compound, space group, experimental value, theory, modulus of rigidity [GPa], tensile modulus [GPa]
hexagonal Zr₃N₄, P6₃/m, "Zr3N4 (Pnma): Young's modulus = 171.5 GPa (film, mean of five paired hardness and modulus readings)", r2SCAN, 48, 132
cubic Y₄Si₃, I-43d, -, r²SCAN+rVV10, 49, 120
orthorhombic TlYMgS₃, Cmcm, -, r²SCAN+rVV10, 15, 39
rammelsbergite (NiAs₂), Pnnm, -, r2SCAN, 68, 172
tetragonal Mg₄AgPb₃, P4/mmm, -, r2SCAN, 11, 30
epsilon-Cu₃Sb, -, -, PBEsol, 26, 74
tetragonal TaIr₂AlSb₂, I-42d, -, r²SCAN+rVV10, 65, 174
cubic KPaO₃, Pm-3m, -, r2SCAN, 68, 176
orthorhombic Pa₂CuAu₃, Imm2, -, r2SCAN, 60, 157
monoclinic LuMo(PO₄)₃, P2₁/c, -, r2SCAN, 39, 93
alpha-Y₂Si₂O₇, -, "Y2Si2O7 (C2/m): shear modulus = 65 GPa; Y2Si2O7 (beta (type C), C2/m): Young's modulus = 188 GPa (ceramic, 300 K, nanoindentation)", r²SCAN+rVV10, 57, 150
CdSnAs2, Pbam, CdSnAs2 (I-42d): Young's modulus = 75.3 GPa, r²SCAN+rVV10, 19, 45
alpha-BiNbO₄, -, -, r2SCAN, 35, 92
trigonal PbBi₂(TeO₆)(SeO₄)₂, P-31c, -, r²SCAN+rVV10, 20, 52
cubic Na₄Fe₃Ge₃O₁₂Cl, P-43n, -, r²SCAN+U+rVV10, 17, 45
monoclinic Ge₃SbAs₂, C2/m, -, r²SCAN+rVV10, 23, 55
BaLaLuRuSiO3, P4/nmm, -, r2SCAN, 62, 159
hexagonal Ta₂NbN₃, P-62m, -, r2SCAN, 249, 604
cubic Y₂O₃, Ia-3, "shear modulus = 66.3 GPa (cubic), Young's modulus = 173 GPa (cubic)", r2SCAN, 66, 173
trigonal Ca₃C₁₈F₂, P3m1, -, r²SCAN+rVV10, 95, 235
orthorhombic Y₂SeS₂, Ibca, -, r²SCAN+rVV10, 26, 68
tetragonal WTcIr₂, P4/mmm, -, r2SCAN, 218, 543
double perovskite Ba₂MgWO₆, -, -, r2SCAN, 82, 205
monoclinic LiVO₃, C2/c, -, r²SCAN+U, 15, 37